Crystal; Symmetry; measured; Method; Remark; Result
chalcopyrite CuAlSe2; I-42d; band gap 2.7 eV (chalcopyrite, 298 K); B3LYP; -; theoretical smallest direct gap 2.43 eV
cubic GdIn3; No. 221; -; r²SCAN+D4; -; volume per atom 24.5 Å³ per atom
cubic Cu3CdTi4O12; No. 204; -; B3LYP; -; Cu spin moment 0.70 μB
beryl (Be3Al2Si6O18); -; refractive index 1.58 (beryl, at 589.3 nm, emerald), size of the birefringence 0.003 (at 589 nm, optically negative, refractometer); PBE+D3; of the electrons alone, at long wavelengths; "refractive index 1.59; birefringence 0.00359"